Calculated properties

1. tetragonal Cu2NbTi3 in No. 123: DFT-PBEsol density of states within about 0.2 eV of the Fermi level 1.473 states/eV per atom, elastic constant C11 147.8 GPa, elastic constant C12 152.2 GPa, elastic constant C13 129.4 GPa, elastic constant C33 134.1 GPa, elastic constant C44 61.26 GPa
2. tetragonal NiMn4Ta5 in No. 123: MACE-MPA-0 (machine-learned potential) shear modulus (Hill average) 89.22 GPa, Young's modulus (Hill average) 237.1 GPa, elastic constant C11 389.8 GPa, elastic constant C12 168.5 GPa, elastic constant C13 170.6 GPa, elastic constant C33 295.7 GPa
3. tetragonal Pd5Co3 in No. 123, +1.5% (001) biaxial strain: DFT-PBEsol strain normal to the (001) plane -1.824 %
4. monoclinic AgNCO in No. 11: rev-vdW-DF2 (remark: doubtful: it relaxed to a cell whose proportions differ from the given one's by over 8%) volume 15 Å³/atom; vs measured: volume 14.89 Å³/atom (diffraction)
5. monoclinic In4AlGa5As8Bi2 in No. 5, +0.75% [010]/[100] shear strain: optPBE-vdW energy relative to the unstrained cell 0.167 meV/atom, shear stress 0.250 GPa
6. LiHSe in Cc: HSE06+BSE binding energy of the lowest direct exciton 0.576 eV, energy of the lowest bright exciton 3.246 eV, reflectance at 589 nm 13.17 %, refractive index at 589 nm 2.139
7. tetragonal CoSmGe in No. 129: DFT-r2SCAN density of states within about 0.2 eV of the Fermi level 1.630 states/eV per atom, spin polarisation near the Fermi level 61.53 %, largest spin moment on one atom 5.422 μB
8. monoclinic In3AuPd in No. 10: MACE-MPA-0 (machine-learned potential) volume 22 Å³/atom
9. trigonal Mo4Al2Nb3 in No. 164, -4.5% [1-100] uniaxial strain: DFT-HSE06 calculated band gap 0.0 eV
10. tetragonal Al5Ag2Ta in No. 139: TPSS density of states within about 0.2 eV of the Fermi level 0.319 states/eV per atom
11. NbW8 in I4/mmm, +3% biaxial strain in the (001) plane: MACE-MPA-0 (machine-learned potential) energy relative to the unstrained cell 51.39 meV/atom, mean in-plane stress, positive in tension 15.81 GPa
12. Mn4NiAl5 in P4/mmm, -1% biaxial strain in the (100) plane: PET-OMat-S (machine-learned potential) volume 13 Å³/atom